Calculated properties

At the vdW-DF3-opt2 level, TaTiW (Imma, #74) (remark: doubtful: it includes the strain energy of another functional's geometry) shows a ΔHf of -0.01 eV atom⁻¹.
According to r²SCAN+rVV10+SOC, V2S3Te (P3m1, #156) has a DOS within ~0.2 eV of EF of 0.503 states/eV per atom, a largest local magnetic moment (spin contribution) of 1.418 Bohr magnetons and a largest absolute orbital contribution to an atom's magnetic moment of 0.026 Bohr magnetons.
At the PBEsol+DMFT level, MgRh2In (Fm-3m, #225) shows a largest long-lived d-shell local moment in the paramagnetic state of 0.039 Bohr magnetons, a largest equal-time local magnetic moment of any d shell of 1.087 Bohr magnetons and a ratio of the quasiparticle effective mass to the band mass of 1.140.
At the HSE level, Al5As2Sb3 (R3m, #160) (on the lattice of Ga5As2Sb3) shows a theoretical electronic band gap of 1.13 eV.
At the CAM-B3LYP level, V2MoO8 (Cmm2) (+2% uniaxial strain along [001], other dimensions held) shows a theoretical electronic band gap of 5.28 eV.
Measurements on CdS (greenockite, P63mc) find a band gap of 2.4 eV. According to AM05, B1 cadmium sulfide has a theoretical electronic band gap of 0.16 eV.
According to SOGGA, Sc2AuGa3 (P3m1, #156) has a ΔHf of -0.72 eV atom⁻¹.
At the MACE-MPA-0 (machine-learned potential) level, BaY2O4 (Cmcm) shows a bulk modulus B0 of 106 GPa.
At the mBJ level, MgHg3S2Te2 (Pm, #6) shows a theoretical electronic band gap of 0.51 eV.
At the mTASK level, Cs2Rb3H5 (C2/m) (remark: doubtful) shows an electron effective mass m* of 0.63 m_e.
According to r²SCAN, Lu3HfPd4 (Cm) has a DOS within ~0.2 eV of EF of 0.535 states/eV per atom.
At the GGA-PBEsol level, tribarium tungstate (Ba3WO6) (C2/m, #12) shows a Debye temperature from elastic constants of 244.3 K.
Experimentally, ZnS (P63mc) has a volume of 19.81 Å³/atom (diffraction). According to r²SCAN, zinc sulfide (ZnS) (P3m1, #156) has a mean atomic volume of 19.6 Å³ per atom.
According to LDA, Ga2GeS (R-3m, #166) has a ΔHf of -0.21 eV atom⁻¹.
According to GGA-PBEsol, Ag3NbSe4 (P-43m) has a ΔHf of -0.38 eV atom⁻¹.
At the rev-vdW-DF2 level, ScGa3Se4Te2 (C2) shows a ΔHf of -0.57 eV atom⁻¹.
According to r²SCAN, CsScTe2 (R-3m, #166) has a ρ of 4.939 g/cm3, an average nearest-neighbor distance ⟨dNN⟩ of 3.181 angstrom, a cell length a of 4.360 angstrom, a unit cell dimension c of 26.53 angstrom and a mean distance between the cesium site and the 6 closest atoms of 3.785 angstrom.
At the SevenNet-l3i5 (machine-learned potential) level, In2Al3As4Sb (R3m, #160) shows a G_VRH of 23.39 GPa, a Young's modulus (Voigt–Reuss–Hill average) of 61.44 GPa, a C11 of 87.32 GPa, a C12 of 37.77 GPa, a C13 of 36.20 GPa and a C33 of 100.1 GPa.
According to r²SCAN, CsKBrI (R3m, #160) (+1% uniaxial strain along [0001]) has a cell length a of 5.036 angstrom, a unit cell dimension c of 25.50 angstrom, a ρ of 3.370 g/cm3, an average nearest-neighbor distance ⟨dNN⟩ of 3.501 angstrom, a smallest first-neighbour distance of bromine of 3.405 angstrom and a distance from bromine to the furthest atom in its first coordination sphere of 3.644 angstrom.
At the HSE level, SrMgSb (I4/mmm) (at 8 GPa) shows a mean atomic volume of 25.6 Å³ per atom.
According to PET-OMAD-S (machine-learned potential), Sc3Au2Zn3 (P-62m) has a ΔHf of -0.53 eV atom⁻¹.
At the GGA-PBEsol level, Cd4AsP7 (P2, #3) shows an electron effective mass m* of 0.28 m_e.
According to revTPSS, Ti2CO (R3m, #160) has a ΔHf of -1.82 eV atom⁻¹.
At the GGA-PBEsol level, ZnInAsSe (R3m, #160) shows a bulk modulus B0 of 58 GPa.